Simulation summary

formula & symmetry & system & functional & remark & result & experiment \\
\hline
AgCa & Cmcm & - & PW91 & - & density of states within about 0.2 eV of the Fermi level 0.588 states/eV per atom; mean Fermi velocity 5.544 10⁵ m/s & - \\
Mn$_2$LaGe$_2$ & I4/mmm & (001) biaxial strain, ε = -3% & DFT (LDA) & - & density of states within about 0.2 eV of the Fermi level 0.618 states/eV per atom; spin polarisation near the Fermi level 7.49 %; largest spin moment on one atom 1.740 μB; energy relative to the unstrained cell 18.09 meV/atom; mean in-plane stress, positive in tension -5.650 GPa & Mn2LaGe2 (I4/mmm): ordered moment 3.13 μB (for Mn, roughly, the total of in-plane spiral and ferromagnetic components, at 28 K, by neutron diffraction, on a powder) \\
WSnS$_2$Se$_2$ & P2/m & - & rev-vdW-DF2 & - & density of states within about 0.2 eV of the Fermi level 0.399 states/eV per atom & - \\
TaCrS$_4$ & P$\bar{6}$m2 & - & DFT (LDA) & doubtful: a missing or small moment may come from starting with too little spin, or none & density of states within about 0.2 eV of the Fermi level 0.435 states/eV per atom & - \\
TaNb2CO2 & Cm & +1% uniaxial strain along [010] & PW91 & - & density of states within about 0.2 eV of the Fermi level 0.518 states/eV per atom & - \\
simple cubic germanium & - & - & rVV10 & - & density of states within about 0.2 eV of the Fermi level 0.497 states/eV per atom; mean Fermi velocity 13.75 10⁵ m/s; shear modulus (Hill average) 25.09 GPa; Young's modulus (Hill average) 66.57 GPa; elastic constant C11 134.9 GPa; elastic constant C12 28.50 GPa & Ge (Fd-3m): shear modulus 56.4 GPa (treated as isotropic solid), Young's modulus 131.7 GPa (298 K) \\
Ba2TiVS6 & P-3m1 & +2.25% biaxial strain in the (0001) plane, other dimensions held & optB88-vdW & doubtful & density of states within about 0.2 eV of the Fermi level 0.299 states/eV per atom & - \\
AlB2-type scandium diboride & P6/mmm & uniaxially strained by -1% along [1$\bar{1}$00] & DFT-PBEsol & - & density of states within about 0.2 eV of the Fermi level 0.307 states/eV per atom; mean Fermi velocity 6.085 10⁵ m/s; energy relative to the unstrained cell 1.773 meV/atom; uniaxial stress, positive in tension -5.147 GPa & - \\
PdPt$_2$Fe & Pmmm & lattice fixed to that of FePt$_2$Ni & DFT-PBE & - & density of states within about 0.2 eV of the Fermi level 0.928 states/eV per atom; mean Fermi velocity 3.767 10⁵ m/s; spin polarisation near the Fermi level 4.50 %; largest spin moment on one atom 2.957 μB & - \\
NiPtGe$_2$ & Pmc2$_1$ & - & DFT-PBEsol & - & density of states within about 0.2 eV of the Fermi level 0.278 states/eV per atom & - \\
BaBSiH & P3m1 & - & DFT-PBEsol & - & density of states within about 0.2 eV of the Fermi level 0.096 states/eV per atom & - \\
Pb$_2$Hg & I4/mcm & - & DFT-PBEsol & - & density of states within about 0.2 eV of the Fermi level 0.477 states/eV per atom & - \\
NbBiBa$_2$O$_6$ & P4/mmm & - & LAK & - & density of states within about 0.2 eV of the Fermi level 0.106 states/eV per atom & - \\
eta2-AlCu & C2/m & +1.2% biaxial strain in the (001) plane & rev-vdW-DF2 & - & density of states within about 0.2 eV of the Fermi level 0.202 states/eV per atom & - \\
Ca & I4/mmm & - & DFT-r2SCAN & - & density of states within about 0.2 eV of the Fermi level 1.439 states/eV per atom; mean Fermi velocity 4.074 10⁵ m/s & - \\
L12 Co$_3$Nb & - & - & AM05 & - & density of states within about 0.2 eV of the Fermi level 1.051 states/eV per atom; mean Fermi velocity 2.541 10⁵ m/s & - \\
PtPd2NiSi4 & P4mm & - & PW91 & doubtful: the k-mesh, or the interpolation on it, may be too coarse & density of states within about 0.2 eV of the Fermi level 0.267 states/eV per atom & - \\
Re3Ir & I4/mmm & -2% biaxial strain in the (001) plane & DFT-PBEsol & - & density of states within about 0.2 eV of the Fermi level 0.716 states/eV per atom; mean Fermi velocity 5.843 10⁵ m/s; energy relative to the unstrained cell 26.86 meV/atom; mean in-plane stress, positive in tension -15.50 GPa & - \\
NiFeB$_2$ & Amm2 & uniaxially strained by -1.2% along [010] & DFT-PBE & - & density of states within about 0.2 eV of the Fermi level 0.402 states/eV per atom; mean Fermi velocity 3.279 10⁵ m/s; spin polarisation near the Fermi level 12.20 %; largest spin moment on one atom 1.017 μB & - \\
nickel monoaluminide (NiAl) & P2$_1$3 & lattice fixed to that of PtAl & SCAN & - & density of states within about 0.2 eV of the Fermi level 0.350 states/eV per atom & - \\
TiWO$_4$ & Cmmm & - & DFT-PBEsol & - & density of states within about 0.2 eV of the Fermi level 0.587 states/eV per atom & - \\
MoNb$_2$Ti$_2$C$_5$ & R$\bar{3}$m & - & r²SCAN+rVV10 & - & density of states within about 0.2 eV of the Fermi level 0.315 states/eV per atom & - \\
IrMo$_2$ZrSi$_4$ & Pm & - & DFT (LDA) & - & density of states within about 0.2 eV of the Fermi level 0.752 states/eV per atom; spin polarisation near the Fermi level -2.57 %; largest spin moment on one atom 0.307 μB & - \\
Ga$_2$SbCl & P$\bar{6}$m2 & at p = 0.5 GPa & rev-vdW-DF2 & - & density of states within about 0.2 eV of the Fermi level 0.268 states/eV per atom & - \\
Nb$_4$V$_2$C$_3$ & P$\bar{3}$m1 & - & DFT-r2SCAN & doubtful & density of states within about 0.2 eV of the Fermi level 0.425 states/eV per atom & - \\
ordered Zr$_{0.5}$Hf$_{0.5}$GeSi & C2 & - & optB88-vdW & - & density of states within about 0.2 eV of the Fermi level 0.336 states/eV per atom & - \\
VTiO$_4$ & - & 2D sheet, both in-plane lattice constants changed by -0.8% & DFT-PBEsol & - & density of states within about 0.2 eV of the Fermi level 0.547 states/eV per atom; spin polarisation near the Fermi level 99.75 %; largest spin moment on one atom 0.742 μB; energy relative to the unstrained cell 1.968 meV/atom; mean in-plane stress, positive in tension -1.524 N/m & - \\
beta-tungsten monoboride & Cmcm & - & DFT (LDA) & - & density of states within about 0.2 eV of the Fermi level 0.406 states/eV per atom; mean Fermi velocity 6.592 10⁵ m/s & - \\
CsCl-type GaNi & - & - & DFT-r2SCAN & - & density of states within about 0.2 eV of the Fermi level 0.408 states/eV per atom; shear modulus (Hill average) 50.40 GPa; Young's modulus (Hill average) 138.0 GPa; elastic constant C11 199.6 GPa; elastic constant C12 163.0 GPa; elastic constant C44 96.44 GPa & - \\
In$_2$Sr & P6$_3$/mmc & uniaxially strained by +2% along [1$\bar{1}$00] & PW91 & - & density of states within about 0.2 eV of the Fermi level 0.180 states/eV per atom & - \\
RuMnAs & P$\bar{6}$2m & - & DFT (LDA) & - & density of states within about 0.2 eV of the Fermi level 0.678 states/eV per atom; spin polarisation near the Fermi level -15.26 %; largest spin moment on one atom 3.280 μB & - \\
ordered Ga$_{1.5}$Al$_{0.5}$NP & P3m1 & (11$\bar{2}$0) biaxial strain, ε = -2% & DFT-PBEsol & - & density of states within about 0.2 eV of the Fermi level 0.070 states/eV per atom; energy relative to the unstrained cell 8.691 meV/atom; mean in-plane stress, positive in tension -4.595 GPa & - \\